Computed values

Compound & Symmetry & Method & Remark & Result & experiment \\
\hline
ErIr4B4 & P42/n & DFT-PBE & - & mass per unit volume 14.09 g cm⁻³; formation energy ΔEcp relative to the most competing phases -29 meV per atom; N(EF) 0.26 per eV per atom & - \\
Gd6SiSb2 & P-62m & DFT-PBE & - & E_form -0.80 eV per atom & - \\
NdAgAs2 & P4/nmm & DFT-PBE & - & atomic volume 21.9 A^3/atom & NdAgAs2 (Pmmn): volume = 21.34 Å³/atom (diffraction) \\
BaRhSbF & P4/nmm & DFT-r2SCAN & the magnetic order is undecided & maximum local magnetic moment 0.28 μ_B; μ0M 0.04 T; spin polarization ratio at the Fermi energy (absolute value) 5 %; min(E_non-FM) − EFM 0.0 meV per magnetic atom & - \\